DFT results

| crystal | symmetry | case | functional | remark | result | observed |
|---|---|---|---|---|---|---|
| ordered GaP0.2As0.8(11-20) slab | R3m | 6.0 Å thin film | PBEsol | - | calculated bandgap energy 0.18 eV | GaP0.2As0.8 (alloy, F-43m): band gap 1.67 eV (polycrystal, 1e+17 carriers per cm³, 300 K, direct, electroreflectance) |
| magnesium hafnium oxide Mg2Hf3O8 | P6_3mc | - | r2SCAN | - | calculated largest eigenvalue gap in the neighborhood of the Fermi level 5.047 eV; calculated E_gap (HOMO-LUMO) 5.047 eV | - |
| ordered NiGe0.5Si0.5 | Pmc2_1 | - | PBEsol | - | lattice parameter a 3.376 Å; cell length b 5.646 Å; c-axis lattice parameter 5.226 Å; ρ 7.272 g/cm^3; average distance from each atom to its closest neighbor 2.291 Å; shortest interatomic distance 2.266 Å | - |
| BP | P6_3/mmc | 2D sheet, 2-layer | HSE06 | - | calculated lowest direct band-gap energy E_dir 0.823 eV | BP (F-43m): smallest direct gap 4.25 eV (film, photo- and electroreflectance) |
| SnPtS2Se2 | Pm | - | HSE06@PBE | - | calculated bandgap energy 0.75 eV | - |
| Li3Ag intermetallic | Fm-3m | point defect H_i^{×}, 32-site supercell, μ_Ag at the Ag-rich limit | PET-OMAD-S (machine-learned potential) | - | E_form -0.23 eV | - |
| ordered Mg0.5Zn0.5F2(100) slab | Cmmm | 10.1 Å thin film | PBE | - | ionization energy 8.76 eV | - |
| Cu2NiSn intermetallic | Pmmn | - | MACE-MPA-0 (machine-learned potential) | - | volume 13.8 Å³ per atom | Cu2NiSn (Fm-3m): volume 13.26 Å³/atom (diffraction) |
| copper sulfide CuS2 | Pa-3 | point defect Se_S, 6.25% Se doping | r2SCAN | - | lattice parameter a 5.807 Å; average distance from the dopant site to its nearest neighbor 2.162 Å; lattice volume change on a per-atom basis 1.196 % | - |
| MoPt2-type VNi2(001) slab | - | 7.5 Å thin film | PBEsol | - | surface energy γ 3.05 J m⁻² | - |
| YHf2Zr intermetallic | Pmm2 | point defect W_Hf (next to 6 Hf, 2 Y and 4 Zr), 25% W doping | PBEsol | - | electronic density of states near the Fermi level (within about 0.4 eV) 1.156 states/eV per atom | - |
| PbSi3O8 | C2 | - | HSE06 | doubtful | calculated largest eigenvalue gap in the neighborhood of the Fermi level 3.686 eV | - |
| Zn2Cd2S3Se | Amm2 | - | PBE | - | average distance between Cd and its 4 nearest neighbours 2.578 Å | - |
| MoSeTe | P-6m2 | point defect V_Se^{×}, 24 atoms per supercell | HSE06 | - | calculated largest eigenvalue gap in the neighborhood of the Fermi level 0.362 eV; calculated E_gap (HOMO-LUMO) 0.362 eV | - |
| MgCu2-type ScAl2 | - | - | PBEsol | - | E_form -0.49 eV/atom | formation enthalpy -141.6 kJ/mol (reaction calorimetry) |
| Al6Ga2PAs7 | Cm | - | PBE | - | average distance between Ga and its 4 nearest neighbours 2.473 Å; average distance between Al and its 4 nearest neighbours 2.471 Å | - |